Calculated properties

formula  symmetry  functional  ΔH_f [eV atom⁻¹]  expt.
MoFeCoP  No. 121  GGA-PBE  -0.35  -
ScMg2H6  I4/mmm  GGA-PBE  -0.28  -
MnFe2As  No. 63  r²SCAN  -0.20  -
KI3  Amm2  r²SCAN  -0.84  KI3 (phase not stated): formation enthalpy = -76.6 kcal/mol (298 K)
MoNi5Be4  No. 123  r²SCAN  -0.37  -
ordered Na0.5Li0.5BeAs  No. 164  r2SCAN+rVV10  -0.54  -
rhabdophane-type LaPO4  -  GGA-PBE  -3.01  LaPO4 (P21/c): formation enthalpy = -1994 kJ/mol (powder, 298 K, oxide melt solution calorimetry)
SrFe4O7  P312  r²SCAN  -1.94  -